compound, space group, case, experimental value, method, remark, result
NdRhIn₂ (010), "Cmcm, no. 63", -, -, r²SCAN, -, work function Φ 3.2 eV
Cr3RhN, Pm-3m, -, -, r²SCAN, -, cell volume per atom 12 A^3/atom
Th₂C, "Fd-3m, no. 227", -, -, r²SCAN, -, volumetric mass density 10.54 g/cc; decomposition energy (negative if stable) 51 meV atom⁻¹; cohesive energy Ec 6.75 eV/atom; total density of states (TDOS) at EF 0.84 per eV per atom
HgCd2Se2S, Cmc21, -, -, r2SCAN+rVV10, -, formation energy per atom -0.6 eV/atom
MnFe₄ (011), "Fmmm, no. 69", -, -, r²SCAN, -, E_surf 2.2 J m⁻²
Sb2AsS2, C2/m, -, -, HSE, -, theoretical bandgap energy 0.7 eV
FeCo₄Al, "P3m1, no. 156", -, -, r²SCAN, -, B0 186 GPa
Zr₂₃S₃₂, "P1, no. 1", -, -, r²SCAN, -, magnetic moment 0.0 μB per atom
RbBS3, P21/c, -, -, diffusion Monte Carlo on cohesion (with LDA's fixed nodes), -, diffusion Monte Carlo cohesive energy 3.99 eV/atom
SrMg₅P₄, "P-3m1, no. 164", -, -, r2SCAN+rVV10, -, cell volume per atom 21 A^3/atom
half-Heusler MnPtSn, F-43m, (331) surface, -, r²SCAN, -, E_surf 1.2 J m⁻²
K₄Hf₅O₁₂, "P-3m1, no. 164", -, -, r²SCAN, -, B0 147 GPa
CrS (10-12), "P6₃/mmc, no. 194", -, -, r²SCAN, -, work function Φ 4.3 eV
Mn₅SiB₂, "I4/mcm, no. 140", -, -, r²SCAN, -, B0 164 GPa
SiTeS, "C2/m, no. 12", -, -, HSE, -, theoretical bandgap energy 2.1 eV
Ca₃RuO₆ (001), "P2₁/c, no. 14", -, -, r²SCAN, -, E_surf 1.0 J m⁻²
Ta3Fe8Ga, P3m1, -, -, r²SCAN, -, magnetic moment 1.3 μB per atom
AlB2-type ScB₂, -, -, "formation enthalpy -307 kJ/mol (AlB2 type, solution calorimetry)", the RPA on formation and cohesion (on r2SCAN's orbitals), -, random-phase-approximation (RPA) formation energy -0.88 eV/atom; RPA atomization energy per atom 5.92 eV/atom
Fe₆Al₂B, "P-62m, no. 189", -, -, "r2SCAN+DMFT at 600 K with a fixed double counting, paramagnetic", -, energy gap from paramagnetic DMFT 0.0 eV; largest unscreened (instantaneous) local moment along one axis within DMFT 2.20 μB; largest long-lived local moment along one axis in paramagnetic DMFT 1.60 μB
Ti₅Mn₇, "P-3m1, no. 164", "j: 1.0, double counting: fixed, bands: pbesol, kelvin: 600", -, "PBEsol+DMFT at 600 K with J = 1 eV and a fixed double counting, paramagnetic", -, energy gap from paramagnetic DMFT 0.0 eV; largest long-lived local moment along one axis in paramagnetic DMFT 2.00 μB; largest unscreened (instantaneous) local moment along one axis within DMFT 2.89 μB
Sc2O2S, P63/mmc, -, volume 13.43 Å³/atom (diffraction), r²SCAN, -, cell volume per atom 14 A^3/atom
Pb, Fm-3m, (331) surface, "Pb (fcc, Fm-3m): work function 4.25 eV (photoelectric emission)", r²SCAN, -, work function Φ 3.8 eV
FeIrO₄, "Cmmm, no. 65", -, -, r²SCAN, -, B0 217 GPa
Gd₃Co₂Ge₄, "C2/m, no. 12", -, -, r²SCAN, -, maximum local moment m_max 7.15 μB; Js 0.00 T; magnitude of the spin polarization at the Fermi level 0.00 %; magnetic energy difference ΔE = E_other − EFM (lowest-energy other order) -26 meV per magnetic atom
Sc₃AlO₆, "R-3, no. 148", -, -, r²SCAN, -, volumetric mass density 3.90 g/cc; decomposition energy (negative if stable) -1 meV atom⁻¹; cohesive energy Ec 6.99 eV/atom
CoGeAs, "P2₁/c, no. 14", -, -, r²SCAN, the magnetic order is undecided, maximum local moment m_max 0.48 μB; Js 0.00 T; magnitude of the spin polarization at the Fermi level 0.00 %; magnetic energy difference ΔE = E_other − EFM (lowest-energy other order) 0.0 meV per magnetic atom
CsMgCl₃, "P6₃/mmc, no. 194", -, -, r2SCAN+rVV10, -, B0 20 GPa
YTiSbO₆, "P312, no. 149", -, -, HSE, -, theoretical Eg (direct) 4.79 eV
BaAl₂O(BO₃)₂ (0001), "R32, no. 155", -, -, r²SCAN, may be polar, E_surf 2.2 J m⁻²
Cu₂MoSe₄, "I-42m, no. 121", -, -, r²SCAN, -, G 15 GPa; elastic modulus (E) 36 GPa
Zr₃C₂Bi (0001), "P6₃/mmc, no. 194", -, -, r²SCAN, -, E_surf 1.1 J m⁻²
GeSbSe, C2/m, -, -, r2SCAN+rVV10, -, volumetric mass density 5.34 g/cc; decomposition energy (negative if stable) 66 meV atom⁻¹; cohesive energy Ec 3.28 eV/atom